Compound & Symmetry & Case & observed & Theory & V/N [Å^3/atom] \\
\hline
PbSn(BO$_{3}$)$_{2}$ & R$\bar{3}$ & - & - & r²SCAN & 12.1 \\
Rb$_{2}$LiInBr$_{6}$ & Fm$\bar{3}$m & - & - & r2SCAN+rVV10 & 30.6 \\
Ba$_{4}$Hf$_{3}$O$_{10}$ & I4/mmm & - & - & GGA-PBE & 15.8 \\
BaSrAuAs & F$\bar{4}$3m & - & - & GGA-PBE & 30.2 \\
VCrBC & Cmcm & - & - & r²SCAN & 8.6 \\
RbFeO2 & Pnma & - & RbFeO2 (Pbca): volume 16.86 Å³/atom (298 K, diffraction) & GGA-PBE & 17.7 \\
NaC$_{4}$ & Cmcm & no spin & - & r2SCAN+rVV10 & 10.4 \\
LiTaF$_{6}$ & R$\bar{3}$ & - & - & r²SCAN & 13.3 \\